Simulation summary

Q: What does SevenNet-l3i5 (machine-learned potential) give for a (112̄0)-oriented surface of ordered YSc₀.₅In₀.₅N₂ [R3̄m] (6.7 Å slab)?
A: The specific surface energy is 1.75 J/m2.

Q: What does MACE-MPA-0+D3(BJ) (machine-learned potential) give for the neutral germanium vacancy in germanium disulfide [P4₂/nmc] (24-atom cell, S-rich growth conditions)?
A: The E_f is 1.38 eV.

Task: estimate the DFT (PBEsol) result for Sn substituting for Si (site 2 of 2) in TaTi3Si4 [Pmmm] (6.25% Sn).
Answer: electronic density of states near the Fermi level (within about 0.4 eV) 0.600 states/eV per atom

Task: estimate the MACE-MPA-0+D3(BJ) (machine-learned potential) result for a neutral indium-on-antimony antisite (site 3 of 5) in ordered In₀.₅Al₀.₅As₀.₃₇₅Sb₀.₆₂₅ [Cm] (48-atom cell, chemical potentials of the pure elements).
Answer: E_f 1.64 eV

Task: estimate the BLYP result for a sheet of 2H-WS2 [P63/mmc] (1 layer).
Answer: IP 5.47 eV
Experiment gives WS2 (R3m) an ionisation energy of 5.74 eV (film, 1 layer).

Task: estimate the DFT (PBEsol) result for AuAlSn₂ [P3̄m1].
Answer: electronic density of states near the Fermi level (within about 0.2 eV) 0.385 states/eV per atom

Task: estimate the PET-OMat-S (machine-learned potential) result for Sc [Fm-3m].
Answer: Voigt–Reuss–Hill shear modulus 20.47 GPa, E_VRH 53.91 GPa, c11 63.30 GPa, c12 41.99 GPa, c44 31.63 GPa and VRH Poisson's ratio 0.317
When Sc (hcp, P63/mmc) is measured, the shear modulus is 28.8 GPa (polycrystal). When Sc (hcp, α, P63/mmc) is measured, the Poisson's ratio is 0.279 (298 K). When Sc (hexagonal, P63/mmc) is measured, the Young's modulus is 74.4 GPa.

Task: estimate the DFT (PBE) result for a neutral As vacancy (next to 3 Mn and 6 Pd) in MnPdAs [P31m] (27-atom cell).
Answer: average displacement of first-nearest-neighbor atoms away from the defect site -0.199 Å and maximum displacement of a host atom from its unrelaxed position 0.391 Å

Task: estimate the GFN1-xTB (tight binding) result for ordered Ge₀.₇Sn₀.₃ [Imm2].
Answer: isotropic aggregate VS 2.325 km s⁻¹ and elastic Debye temperature θD 260.0 K

Task: estimate the DFT (PBE) result for Mo3Fe3Al2C2 [P-4m2].
Answer: electronic density of states near the Fermi level (within about 0.4 eV) 0.836 states/eV per atom, near-EF spin polarization -24.09 % and largest local magnetic moment (spin contribution) 1.717 μB

Task: estimate the DFT-LDA result for a sheet of monoclinic InSe [C2/m] (1 layer).
Answer: theoretical lowest direct bandgap 1.923 eV
As measured, bulk InSe (layered) has a smallest direct gap of 1.42 eV (optical).

Task: estimate the DFT (PBE) result for a neutral vacancy in fcc palladium (calculated in a cell of 27 atoms) (remark: doubtful).
Answer: electronic density of states near the Fermi level (within about 0.4 eV) 1.639 states/eV per atom